zinc-blende GaN [F-43m] / BLYP / formation energy per atom: -0.34 eV/atom; vs experiment: GaN (P63mc): formation enthalpy = -37.7 kcal/mol (N2 equilibrium pressure)
tetragonal barium titanate / HSE / formation energy per atom: -3.23 eV/atom; vs experiment: formation enthalpy = -1653 kJ/mol (298 K)
LiMgVO4 [Cmcm] / GGA-PBE / formation energy per atom: -2.53 eV/atom
Cs2HfF6 [P-3m1] / HSE06+D3 / formation energy per atom: -3.63 eV/atom
LiAl(PO4)(OH) [P-1] / B3LYP / formation energy per atom: -2.56 eV/atom
La10OSe14 [I41/acd] / BEEF-vdW / formation energy per atom: -2.17 eV/atom
chalcopyrite CuGaSe2 [I-42d] / LAK / formation energy per atom: -0.61 eV/atom; vs experiment: formation enthalpy = -316.6 kJ/mol, or -0.8203 eV/atom
mercury telluride [F-43m] / vdW-DF2 / formation energy per atom: 0.04 eV/atom; vs experiment: formation enthalpy = -33.9 kJ/mol (298 K)
beryllium hexaaluminate [P2_1/c] / r²SCAN / formation energy per atom: -3.27 eV/atom; vs experiment: BeAl6O10 (phase not stated): formation enthalpy = -5624 kJ/mol, or -3.4288 eV/atom (298 K)
BaAl4Se7 [Pc] / HSE / formation energy per atom: -1.27 eV/atom
orthorhombic copper germanate / GGA-PBE / formation energy per atom: -1.16 eV/atom
CsHoZnTe3 [Cmcm] / GGA-PBEsol / formation energy per atom: -1.08 eV/atom
defect chalcopyrite ZnGa2S4 [I-4] / r²SCANh / formation energy per atom: -0.93 eV/atom
CdP4 [P21/c] / revTPSS / formation energy per atom: -0.05 eV/atom
uranium trisilicide [Pm-3m] / r²SCAN / formation energy per atom: -0.30 eV/atom; vs experiment: formation enthalpy = -31.6 kcal/mol (298 K)
C14 TiCr2 [P63/mmc] / vdW-DF2 / formation energy per atom: -0.08 eV/atom
La3Si2 [P4/mbm] / revPBE+D3 / formation energy per atom: -0.68 eV/atom
Ba2InSbSe5 [Cmc2_1] / PBE0 / formation energy per atom: -1.35 eV/atom
ScAu2 [I4/mmm] / HSE / formation energy per atom: -0.85 eV/atom; vs experiment: formation enthalpy = -250.2 kJ/mol (high-temperature direct synthesis calorimetry)
Ba2ZrS4 [I4/mmm] / r²SCAN0 / formation energy per atom: -2.33 eV/atom
blue vitriol (CuSO4·5H2O) / r²SCAN+rVV10 / formation energy per atom: -1.14 eV/atom; vs experiment: formation enthalpy = -2279.7 kJ/mol for CuSO4(H2O)5 (chalcanthite, 298 K)
K2EuSiSe5 [P21/c] / HSE / formation energy per atom: -1.22 eV/atom
nickel phosphorus trisulfide [C2/m] / r²SCAN+rVV10 / formation energy per atom: -0.43 eV/atom
MoPt2-type VPt2 [Immm] / AM05 / formation energy per atom: -0.57 eV/atom; vs experiment: formation enthalpy = -111.6 kJ/mol (direct synthesis calorimetry at 1473 K)